Simulation summary

* HfWO4 [I-4m2]: SevenNet-0 (machine-learned potential) (remark: doubtful: it relaxed to a cell whose proportions differ from the given one's by over 8%) elastic constant C44 15.91 GPa, Poisson's ratio (Hill average) 0.403, longitudinal speed of sound in a polycrystal 4.376 km/s, transverse speed of sound in a polycrystal 1.767 km/s, elastic Debye temperature 246.6 K
* Ni3Ga [I4/mmm]: optB86b-vdW (remark: doubtful: the average over energy may be far from the value at the Fermi level itself, and can even change the other way) density of states within about 0.2 eV of the Fermi level 1.307 states/eV per atom
* Zr2Ti3Ge4 [P21/c], at 8 GPa: r2SCAN longest distance from Ti to its first shell of neighbours 3.208 Å, change in volume -4.958 %
* Ti2VSSe5 [P3m1], +3% shear strain between [11-20] and [1-100]: PBEsol+DMFT largest lasting moment of a d shell in the paramagnet 0.935 μB, largest instantaneous moment of a d shell 2.007 μB, mass enhancement of the quasiparticles 1.784
* Mg5NiIn [P4/mmm], +1.5% equibiaxial strain in (001), other strain components zero: HSE06 theoretical band gap 0.00 eV
* CuCo4 [I4/m]: BEEF-vdW density of states within about 0.2 eV of the Fermi level 0.903 states/eV per atom, spin polarisation near the Fermi level -66.66 %, largest spin moment on one atom 1.610 μB
* CdI2-type magnesium iodide: rev-vdW-DF2 theoretical band gap 3.41 eV
* HgIn2PbI3Cl [P1], 40% unlike-species pairs, P1 ordering: MACE-MPA-0 (machine-learned potential) bulk modulus 8 GPa
* PtNi6Au [P4/mmm], (001) plane strained biaxially by -0.75%: SevenNet-0 (machine-learned potential) energy relative to the unstrained cell 0.609 meV/atom, mean in-plane stress, positive in tension -1.050 GPa
* PbFI, two-dimensional crystal, uniaxially strained in-plane by +1%, normal to a shortest lattice vector: N12-SX theoretical band gap 3.24 eV
* C34H28N4 [C2/m], at a pressure of 3 GPa: r2SCAN+D3(BJ) lattice constant a 18.46 Å, lattice constant b 6.186 Å, lattice constant c 11.92 Å, density 1.500 g/cm³, mean distance to the nearest neighbour 1.162 Å, shortest distance from N to its first shell of neighbours 1.151 Å; vs measured: C34H28N4 (C2/m): b = 6.837 Å (single crystal, 296 K, single-crystal X-ray diffraction, on the paper's own axes)
* Ni5Co2Sn [I4/mmm], at a pressure of 5 GPa: MACE-MPA-0 (machine-learned potential) volume 11.7 Å³ per atom
* Mn4CdGaC2 [P-6m2]: MACE-MPA-0 (machine-learned potential) lowest optical phonon at the zone centre (negative if imaginary) 58.03 cm⁻¹
* bismuth monotelluride [P6_3/mmc]: WC mean Fermi velocity 4.687 10⁵ m/s
* Mg2Cd4Se4TeS [Cm]: PET-OMat-S (machine-learned potential) (remark: without LO-TO splitting) highest zone-center phonon 311 cm⁻¹
* Ca3Y2MoO9 [P-3m1]: PBEsol volume 14.4 Å³ per atom
* Fe3Pt2 [P-3m1]: r2SCAN theoretical band gap 0.00 eV
* In2AlSb3 [I4/mmm]: r2SCAN density of states within about 0.2 eV of the Fermi level 0.563 states/eV per atom
* TiSOCl6 [P-1]: r2SCAN+rVV10 theoretical smallest direct gap 2.744 eV
* copper cadmium germanium sulfide [Aem2]: HSE06 density 4.524 g/cm³, mean distance to the nearest neighbour 2.291 Å, lattice constant a 7.716 Å, lattice constant b 7.696 Å, lattice constant c 10.89 Å; vs measured: Cu2CdGeS4 (wurtz-stannite, Pmn21): density 4.595 g/cm³ (300 K, X-ray)
* MnSn6 [Cmcm], at a pressure of 3 GPa: PBEsol magnetic moment 0.41 μB per atom
* Cd6SnS3Se4 [Cm]: r2SCAN shortest distance from Se to its first shell of neighbours 2.744 Å, longest distance from Se to its first shell of neighbours 2.955 Å
* Na2TaVS4 [P-6]: HSE06 (remark: doubtful: two programs disagree under PBEsol) median energy of the optical transitions 4.072 eV
* demicheleite-(Br) (bismuth sulfobromide), +3.6% equibiaxial strain in (010), other strain components zero: HSE06@PBE theoretical smallest direct gap 2.861 eV; vs measured: BiSBr (Pnma): smallest direct gap 1.97 eV (nanostructure, diffuse reflectance)